First-principles data

α-AlF3 | DFT (r2SCAN) | linear pressure coefficient of Eg: 160 meV/GPa | computed slope of Eg versus the natural logarithm of volume: -6.10 eV | computed direct band gap deformation potential ∂Eg,dir/∂ln V: -6.10 eV | bulk modulus: 38.2 GPa; vs lab value: bulk modulus 53.06 GPa (powder, 295 K, diamond-anvil X-ray diffraction)